hexagonal BiNa3 (space group P6_3/mmc); r²SCAN; mean atomic volume: 30.7 Å³ per atom
YPbSn2 (space group P4/mmm); r²SCAN; mean atomic volume: 26.9 Å³ per atom
BaHgGeSe4 (space group Ama2); r2SCAN+rVV10; mean atomic volume: 29.9 Å³ per atom [observed: volume = 29.65 Å³/atom (153 K, diffraction)]
Hg5O (space group P-3m1); r2SCAN+rVV10; mean atomic volume: 20.4 Å³ per atom
Ba2AgO3 (space group Immm); r²SCAN; mean atomic volume: 18.2 Å³ per atom
BCu2GaSe4 (space group I-4); r²SCAN; mean atomic volume: 19.3 Å³ per atom
BaN6 (space group C2/m); HSE; mean atomic volume: 15.7 Å³ per atom
LiO2Sc (space group I4_1/amd); r²SCAN; mean atomic volume: 10.2 Å³ per atom
HLi2Si3Th3 (space group P-62m); r²SCAN; mean atomic volume: 20.9 Å³ per atom
AgIn4 (space group P4/mcc); r2SCAN+rVV10; mean atomic volume: 24.1 Å³ per atom
Au2O12S3 (space group P-42c); r2SCAN+rVV10; mean atomic volume: 20.1 Å³ per atom
Ca3Pb (space group Pm-3m); r²SCAN; mean atomic volume: 32.0 Å³ per atom
Br5Ge2K (space group I4/mcm); r2SCAN+rVV10; mean atomic volume: 29.4 Å³ per atom
SrGa6Al2 (space group P4/mmm); r2SCAN+rVV10; mean atomic volume: 18.9 Å³ per atom
ZnSiSbAs (space group I212121); r2SCAN+rVV10; mean atomic volume: 24.1 Å³ per atom
CrP2W (space group P6_3/mmc); GGA-PBEsol; mean atomic volume: 13.2 Å³ per atom
LiS2Sb (space group R-3); r²SCAN; mean atomic volume: 22.2 Å³ per atom
CsGaSe3Zn (space group Amm2); r²SCAN; mean atomic volume: 28.6 Å³ per atom
MoN4Nb2Ti (space group P-6m2); DFT-LDA; mean atomic volume: 10.0 Å³ per atom
AgCrGeS4 (space group C2/m); r²SCAN; mean atomic volume: 21.3 Å³ per atom
BaCN2 (space group R3c); r2SCAN+rVV10; mean atomic volume: 19.4 Å³ per atom
CuSi2V2 (space group Immm); r²SCAN; mean atomic volume: 13.0 Å³ per atom
ClCrMnTe2 (space group R3m); r2SCAN+rVV10; mean atomic volume: 25.1 Å³ per atom
Cd7Rh4Sc5 (space group P4/mmm); r²SCAN; mean atomic volume: 19.2 Å³ per atom